First-principles data

Calculations on BaCuZnGa [R3m, No. 160] with r2SCAN+SOC yield a volume of 23.5 Å³ per atom.

With TM, we obtain for TiCoPtGa [I-4m2, No. 119] (at 8 GPa) a volume of 13.0 Å³ per atom.

With r²SCAN, we obtain for ZrZnGa [F-43m, No. 216] a volume of 18.7 Å³ per atom.

Calculations on KTlS [P3m1, No. 156] with LDA yield a volume of 29.1 Å³ per atom.

With r²SCAN, we obtain for Sr6Ag3AlSn2 [C2, No. 5] (+2% uniaxial strain along [001]) a volume of 33.6 Å³ per atom.

With r²SCAN, we obtain for layered LiMoO2 [R-3m, No. 166] (at 6 GPa) a volume of 8.6 Å³ per atom.

With r²SCAN, we obtain for Rh4NiAu [P4/mmm, No. 123] a volume of 13.9 Å³ per atom.

With r2SCAN+D3(BJ), we obtain for GaAl2P2As [I-4m2, No. 119] (+1.5% biaxial strain in the (001) plane) a volume of 21.4 Å³ per atom.

With r²SCAN, we obtain for YZrZn4 [F-43m, No. 216] a volume of 17.6 Å³ per atom.

With PET-OMat-S (machine-learned potential), we obtain for SrCdBiF [P4/nmm] (-1% uniaxial strain along [110]) a volume of 25.5 Å³ per atom.

Calculations on CoV [Pm-3m, No. 221] with GGA-PBEsol yield a volume of 11.7 Å³ per atom.

With r²SCAN, we obtain for wurtzite BeO [P63mc, No. 186] (-1.5% biaxial strain in the (11-20) plane) a volume of 6.7 Å³ per atom. When unstrained BeO (P63mc) is measured, the volume is 6.90 Å³/atom (diffraction).

With PET-OMAD-S+D3(BJ) (machine-learned potential), we obtain for Al3PAs2 [P63mc, No. 186] (-3% uniaxial strain along [1-100]) a volume of 21.2 Å³ per atom.

With HSE, we obtain for Ca4Pd4LiZn [C2/m, No. 12] a volume of 21.9 Å³ per atom.

With PET-MAD-S 1.6 (machine-learned potential), we obtain for Ag3In [Pmm2] a volume of 18.5 Å³ per atom. Experimentally, Ag3In (Pm-3m) has a volume of 17.79 Å³/atom (diffraction).

Calculations on SnPb4S2Te3 [Cm] with GGA-PBEsol yield a volume of 29.6 Å³ per atom.

With PET-OMat-S (machine-learned potential), we obtain for ordered Mg0.5Cd0.5O [R-3m, No. 166] (+1% biaxial strain in the (0001) plane) a volume of 11.8 Å³ per atom.

Calculations on FeVF6 [Fm-3m, No. 225] with r²SCAN (remark: not the ground state) yield a volume of 14.3 Å³ per atom.

Calculations on AlBN2 [R3m] (+3% biaxial strain in the (0001) plane) with r²SCAN yield a volume of 8.6 Å³ per atom.

With PET-OMat-S (machine-learned potential), we obtain for BaMnSO [P21/m, No. 11] (+1% biaxial strain in the (010) plane) a volume of 21.8 Å³ per atom.

With LDA, we obtain for Hf2SnS3Se3 [P3m1, No. 156] a volume of 22.2 Å³ per atom.

With r²SCAN, we obtain for SiSn [P63mc] a volume of 27.2 Å³ per atom.

Calculations on Ti3Sn [Pm-3m, No. 221] (+0.5% uniaxial strain along [111]) with r²SCAN yield a volume of 18.0 Å³ per atom.

Calculations on ordered Hf1.5Ti0.5Pd [P4mm, No. 99] (-0.8% biaxial strain in the (001) plane) with HSE12s yield a volume of 18.6 Å³ per atom.